| Formula | Symmetry | Case | measured | Theory | Remark | Result |
|---|---|---|---|---|---|---|
| PtSn<sub>3</sub>S<sub>7</sub>Te | R3m, rhombohedral | +3% [0001] uniaxial strain | - | vdW-DF-C09 | doubtful | effective mass of electrons 0.54 m0 |
| CsKGe<sub>2</sub>Bi<sub>2</sub> | P3m1, trigonal | - | - | DFT-PBEsol | - | ΔE<sub>f</sub> -0.18 eV atom⁻¹ |
| SnBi2ZrO6 | R3 | +3% shear strain between [0001] and [1-100] | - | r²SCAN50 | - | computed bandgap 5.07 eV |
| Ta3Sn | Pm-3n | +1% uniaxial strain along [111] | unstrained Ta3Sn (Pm-3n): volume 18.36 Å³/atom (diffraction) | PET-OMat-S (machine-learned potential) | - | average volume per atom 18.9 Å3/atom |
| ZrY<sub>2</sub>C<sub>3</sub> | P-3m1, trigonal | constrained to the Y<sub>2</sub>ZrN<sub>3</sub> lattice | - | DFT-HSE06 | - | density of states N(E) averaged over approximately E<sub>F</sub> ± 0.2 eV 0.401 states/eV per atom |
| PbCaK<sub>2</sub>I<sub>6</sub> | Fm-3m, cubic | - | - | DFT-r2SCAN | - | photon energy at which the absorption coefficient reaches 10 μm⁻¹ 3.720 eV; optical reflectivity at a wavelength of 589 nm 12.26 %; optical constant n at 589 nm 2.078; Im(ñ) at 589 nm 0.000; optical constant n at 193 nm 1.948; Im(ñ) at 193 nm 0.959 |
| Zr<sub>4</sub>C<sub>2</sub>TeSe | P-6m2, hexagonal | - | - | DFT-HSE06 | - | ΔE<sub>f</sub> -1.25 eV atom⁻¹ |
| C14 YOs2 | P63/mmc | +3.6% biaxial strain in the (0001) plane, other dimensions held | unstrained YOs2 (C14, P63/mmc): band gap 0 eV (a metal, no gap) | r²SCAN+rVV10 | - | computed bandgap 0.00 eV |
| TiZr<sub>2</sub>HfN<sub>4</sub> | C2, monoclinic | - | - | DFT-PBEsol | - | average volume per atom 11.1 Å3/atom |
| Bi<sub>2</sub>Ba<sub>2</sub>O<sub>5</sub> | P2<sub>1</sub>/c, monoclinic | under 3 GPa | - | DFT-HSE06 | - | computed bandgap 2.77 eV |
| Ru<sub>4</sub>AgNi<sub>2</sub> | Imm2, orthorhombic | - | - | DFT-r2SCAN | - | ρ 11.22 g cm⁻³; mean nearest-neighbor separation 2.563 angstrom; lattice constant a 2.693 angstrom; lattice parameter b 3.658 angstrom; lattice constant c 18.92 angstrom; average nearest-neighbor distance at the 12-coordinate Ru site 2.648 angstrom |
| Ta2FeIr3 | Cmmm | on the lattice of V2FeIr3 | - | PET-OMat-S (machine-learned potential) | - | bulk elastic modulus 461 GPa |
| Ni<sub>3</sub>Mn<sub>3</sub>Fe | R3m, rhombohedral | constrained to the FePt<sub>3</sub>Ni<sub>3</sub> lattice | - | DFT-r2SCAN | - | computed bandgap 0.00 eV |
| Fe<sub>11</sub>Si<sub>5</sub> | Pm-3m, cubic | - | - | DFT-r2SCAN | - | elastic stiffness constant C<sub>44</sub> 151.6 GPa; largest local spin magnetic moment μ<sub>spin</sub> 2.828 μB; Poisson's ratio from the Hill-averaged bulk and shear moduli 0.062; polycrystalline longitudinal sound velocity 5.348 km/s; aggregate shear-wave velocity V<sub>S</sub> 3.655 km/s; Debye temperature from elastic constants 539.7 K |
| GaY<sub>6</sub>ScN<sub>8</sub> | P3m1, trigonal | - | - | SevenNet-0+D3(BJ) (machine-learned potential) | - | average volume per atom 16.0 Å3/atom |
| W<sub>3</sub>TaSe<sub>7</sub>Te | P3m1, trigonal | - | - | rMGGAC | - | computed bandgap 0.00 eV |